{"compound": "Mo2GaC MAX phase", "space_group": "P63/mmc", "system": "-2.4% uniaxial strain along [1-100], other dimensions held", "method": "PET-OMat-S (machine-learned potential)", "E_strained − E_unstrained [meV/atom]": 6.993, "tension-positive uniaxial stress [GPa]": -7.231}
{"compound": "W₃MoS₄Se₄", "space_group": "Pm, no. 6", "method": "LDA", "calculated energy band gap [eV]": 0.67}
{"compound": "In₂AlAsSb₂", "space_group": "P3m1, no. 156", "system": "under biaxial strain of +2% in the (0001) plane", "method": "LDA", "E_strained − E_unstrained [meV/atom]": 8.004, "average in-plane normal stress (+ tensile, − compressive) [GPa]": 2.060}
{"compound": "Ba2SnTaO6", "space_group": "P4/mmm", "method": "MACE-MPA-0 (machine-learned potential)", "bulk modulus [GPa]": 99}
{"compound": "TiTaNbMo₃", "space_group": "Cmm2, no. 35", "system": "+2.25% [001]/[010] shear strain", "method": "PBE", "electronic DOS in a window of about ±0.2 eV centered on the Fermi energy [states/eV per atom]": 0.961}
{"compound": "B₄N₃P", "space_group": "P3m1, no. 156", "method": "GFN1-xTB (tight binding)", "calculated energy band gap [eV]": 1.22}
{"compound": "delta2-MoN", "system": "+1% uniaxial strain parallel to [11̄00]", "method": "PBE", "average strain perpendicular to the loading direction [%]": -0.244}
{"compound": "BN", "space_group": "Fmm2, no. 42", "system": "under biaxial strain of -2.4% in the (010) plane", "method": "rev-vdW-DF2", "remark": "without LO-TO splitting", "maximum zone-center phonon frequency (no LO-TO splitting) [1/cm]": 1479, "experiment": "unstrained BN (hexagonal, AA' stacking, P63/mmc): highest zone-centre phonon = 1366 cm⁻¹ (Raman spectroscopy)"}
{"compound": "NiAs-type PtSn", "system": "-3% uniaxial strain parallel to [112̄0]", "method": "r²SCAN", "remark": "without LO-TO splitting", "maximum zone-center phonon frequency (no LO-TO splitting) [1/cm]": 186}
{"compound": "InTe", "space_group": "C2/m, no. 12", "system": "under biaxial strain of +1.5% in the (001) plane", "method": "PBE+D3", "remark": "doubtful: it relaxed to a cell whose proportions differ from the given one's by over 8%", "E_strained − E_unstrained [meV/atom]": 2.164, "average in-plane normal stress (+ tensile, − compressive) [GPa]": 0.694}
{"compound": "face-centered cubic Au", "method": "LDA", "atomic volume [Å³ per atom]": 16.5, "experiment": "volume = 16.88 Å³/atom (293 K, diffraction)"}
{"compound": "SiGe₇", "space_group": "Pmm2, no. 25", "system": "under biaxial strain of -1% in the (100) plane", "method": "PBE0", "calculated smallest valence-to-conduction band gap at the same k-point [eV]": 1.529}